Formula & Space group & Case & Theory & Remark & Calculated band gap [eV] & lab value \\
\hline
chalcopyrite GaCuTe$_2$ & I$\bar{4}$2d, No. 122 & (001)-plane biaxial strain: +1.6% & DFT (PBE) & doubtful: the gap is so narrow that the bands may be crossed or inverted & 0.07 & unstrained GaCuTe2 (chalcopyrite, I-42d): band gap = 1.24 eV \\
W2SSe3 & P-3m1 & at 1.5 GPa & HSE06@PBE & - & 0.98 & - \\
HfZrSe4 & P-3m1 & +1.5% biaxial strain in the (0001) plane & revPBE & - & 0.21 & - \\
ordered Sn$_{0.5}$Ge$_{0.5}$O & P4/nmm, No. 129 & - & DFT-LDA & - & 0.87 & - \\
ZnTlGaO4 & R3m & +1.5% biaxial strain in the (10-10) plane & PBE+D4 & - & 0.37 & - \\
WMo3S8 & Pmm2 & at 4.5 GPa & r2SCAN+rVV10 & - & 0.59 & - \\
PtNi3Si4 & Pm & - & DFT (PBE) & - & 0.00 & - \\
BiSbCl$_3$I$_3$ & P3, No. 143 & - & GW (G0W0 from PBE) & - & 3.16 & - \\
wurtzite InAs & - & 2 GPa & DFT (PBEsol) & - & 0.00 & InAs (wurtzite, P63mc): band gap = 0.44 eV (nanostructure, 300 K, polarized photocurrent spectroscopy) \\
Pb2TiSnO6 & I4mm & +1.6% biaxial strain in the (001) plane, other dimensions held & DFT (PBEsol) & - & 2.33 & - \\
Hf$_3$SnO$_8$ & Cmmm, No. 65 & - & HSE06@PBE & - & 4.48 & - \\
Ga$_6$P$_5$As & Cm, No. 8 & - & HSEsol & - & 2.09 & - \\
Sr₂CuCoO₆ (strontium copper cobalt oxide) & P4/mmm & +2% [100] uniaxial strain & DFT (PBEsol) & - & 0.00 & - \\
SiGe & Pmma & +1.2% biaxial strain in the (100) plane & GW (G0W0 from PBE) & - & 0.70 & Si0.5Ge0.5 (alloy, amorphous): optical gap = 1.43 eV (film, hydrogenated a-Si,Ge:H, about 50 at.% Ge, magnetron sputtered, Tauc plot) \\
CdCl2-type CoCl$_2$ & - & -0.8% axial strain in the [11$\bar{2}$0] direction & HSE06 hybrid DFT & - & 4.14 & unstrained CoCl2 (R-3m): optical gap = 3.35 eV (single crystal, charge-transfer absorption edge) \\
siderite (FeCO3) & R-3c & spins ferromagnetic & HSE03 & - & 0.00 & - \\